{"compound": "ordered Pb2CdSe2.5Te0.5", "space_group": "P-3m1, trigonal", "system": "-0.75% (0001) biaxial strain", "method": "WC", "V/N [Å³ per atom]": 26.8}
{"compound": "In3AlN2As2", "space_group": "C2", "method": "DFT (r2SCAN)", "V/N [Å³ per atom]": 19.5}
{"compound": "PtPd6Ag", "space_group": "Fm-3m, cubic", "method": "SevenNet-l3i5 (machine-learned potential)", "V/N [Å³ per atom]": 15.7}
{"compound": "RaTe3", "space_group": "P-421m", "method": "DFT (PBEsol)", "V/N [Å³ per atom]": 34.6}
{"compound": "ordered BaZr0.5Ti0.5N2", "space_group": "I-4, tetragonal", "method": "PET-OMAD-S (machine-learned potential)", "V/N [Å³ per atom]": 17.9}
{"compound": "C54 titanium disilicide", "space_group": "Fddd, orthorhombic", "system": "-1% (010) biaxial strain", "method": "DFT (LDA)", "V/N [Å³ per atom]": 13.3, "experiment": "unstrained TiSi2 (Fddd): volume 14.14 Å³/atom (diffraction)"}
{"compound": "CrFePt2", "space_group": "I-4m2, tetragonal", "method": "DFT (r2SCAN)", "V/N [Å³ per atom]": 14.2}
{"compound": "ZnNiP", "space_group": "F-43m, cubic", "method": "PET-OMat-S (machine-learned potential)", "V/N [Å³ per atom]": 14.0}